monoclinic ordered W0.5Mo0.5S2 (space group Pm, monoclinic), freestanding sheet, layer number N = 1 / LDA (VWN) / calculated band gap: 1.8 eV; vs measured: W0.5Mo0.5S2 (alloy, P63/mmc): optical gap = 1.87 eV (1 layer, reflectance contrast at room temperature)
orthorhombic AgCuS (silver copper sulfide) (space group Cmcm, orthorhombic), (010)-oriented surface, 13.5 Å thick / GGA-PBEsol / electron affinity χ: 4.6 eV
orthorhombic Ni3Sn (space group Pmmn, orthorhombic) / GGA-PBEsol / formation energy per atom: -0.2 eV per atom; vs measured: Ni3Sn (P63/mmc): formation enthalpy = -97.3 kJ/mol (298 K)
AlCu, (11-20) slab, t ≈ 10 Å, outermost Al atoms replaced with Sn / r2SCAN+D3(BJ) / vacuum work function: 4.4 eV
rhombohedral InGaS3 (space group R3c, rhombohedral) / r²SCAN / electron effective mass m*: 0.10 m_e
A-type scandium oxide, (0001)-oriented surface, 16.6 Å thick / GGA-PBEsol / specific surface energy: 0.6 J/m2
cubic Fe (iron) (space group Fm-3m, cubic) / PET-OMat-S (machine-learned potential) / mean atomic volume: 10 A^3/atom; vs measured: volume = 11.58 Å³/atom (diffraction)
SnGeSb2 (space group R3m), (11-20) surface, 9.7 Å film / DFT-LDA / specific surface energy: 0.5 J/m2
hexagonal NiFe (space group P-6m2, hexagonal), (11-20)-oriented surface, 7.4 Å thick / GGA-PBEsol / largest local spin magnetic moment μ_spin: 2.942 μ_B
In4Ga2Se5S, neutral Se vacancy (site 4 of 5) in a sheet, periodic cell with 36 atoms / HSE06@PBE (remark: doubtful) / electron affinity χ: 4.7 eV
Al2PAs (space group P-4m2), (100) surface, 13.9 Å film / GGA-PBE / electron affinity χ: 4.5 eV
tetragonal Mg3H2Cl4 (space group I4/mmm, tetragonal) / PBE+D3 / mh* (harmonic average over directions): 1.048 m_e